* GaAl2N3 (P63mc): r²SCAN low-frequency dielectric constant 9
* half-Heusler ZrCoBi, -1.5% uniaxial deformation along [110]: GGA-PBEsol low-frequency dielectric constant 29
* half-Heusler TiPtSn (F-43m, No. 216), (001) in-plane biaxial strain of -3%: GGA-PBEsol low-frequency dielectric constant 25
* hexagonal ZnS, (0001) in-plane biaxial strain of +1.2%: GGA-PBE low-frequency dielectric constant 9; vs observed: unstrained ZnS (sphalerite, F-43m): static permittivity = 8.3 (at 10^12 Hz)
* α-quartz SiO2 (P3_121, No. 152), (0001) in-plane biaxial strain of -2%: GGA-PBEsol low-frequency dielectric constant 5; vs observed: unstrained SiO2 (quartz, P3121): static permittivity = 4.6 (at 1 kHz)
* tetragonal ordered GaP0.25As0.25Sb0.5 (I-4, No. 82): LDA (remark: doubtful) low-frequency dielectric constant 18
* rhombohedral Be3MgS3Se (R3m, No. 160): GGA-PBEsol low-frequency dielectric constant 8
* wurtzite AlN, (10-10) in-plane biaxial strain of -0.8%: GGA-PBE low-frequency dielectric constant 9; vs observed: unstrained AlN (P63mc): static permittivity = 8.8 (298 K)
* KMgF3 fluoroperovskite, +3.6% (001) biaxial strain, out-of-plane dimension fixed: GGA-PBE low-frequency dielectric constant 9; vs observed: unstrained KMgF3 (Pm-3m): static permittivity = 5.98
* rhombohedral HfSiC2 (R3m, No. 160): GGA-PBEsol (remark: doubtful) low-frequency dielectric constant 17
* cubic Al3BAs4 (P-43m, No. 215): GGA-PBE (remark: doubtful) low-frequency dielectric constant 13
* marcasite-type OsP2 (Pnnm), +1.6% uniaxial strain along [010], other dimensions held: GGA-PBE (remark: doubtful) low-frequency dielectric constant 31
* LiInO2 (R-3m): GGA-PBEsol low-frequency dielectric constant 27
* monoclinic Sc2NbSbO8 (Cm, No. 8): r²SCAN low-frequency dielectric constant 20
* cristobalite-type BPO4, (001) in-plane biaxial strain of +0.8%: GGA-PBEsol low-frequency dielectric constant 5
* trigonal YInAlN3 (P3m1, No. 156): GGA-PBEsol low-frequency dielectric constant 40
* RuSe2 (Pnnm), -2.4% uniaxial strain along [010]: GGA-PBEsol (remark: doubtful) low-frequency dielectric constant 26
* ilmenite-type LiAsO3 (R-3, No. 148): GGA-PBEsol low-frequency dielectric constant 11
* alpha-CsCl, (001) in-plane biaxial strain of -0.75%: GGA-PBEsol low-frequency dielectric constant 8; vs observed: unstrained CsCl (Pm-3m): static permittivity = 7.2
* AsNbO4 (P-1): GGA-PBEsol low-frequency dielectric constant 22
* wurtzite BN: PBEsol+D3(BJ) low-frequency dielectric constant 7; vs observed: BN (hexagonal, P63/mmc): static permittivity = 4 (ceramic, at 1 MHz, hot-pressed)
* anatase-type SnO2, -2% uniaxial deformation along [110]: GGA-PBEsol low-frequency dielectric constant 10; vs observed: unstrained SnO2 (cassiterite, P42/mnm): static permittivity = 14 (natural mineral grains)
* orthorhombic SiS2 (Ibam): PBE+D3(BJ) low-frequency dielectric constant 6
* trigonal Cu2ScAlO4 (P-3m1, No. 164): GGA-PBEsol low-frequency dielectric constant 11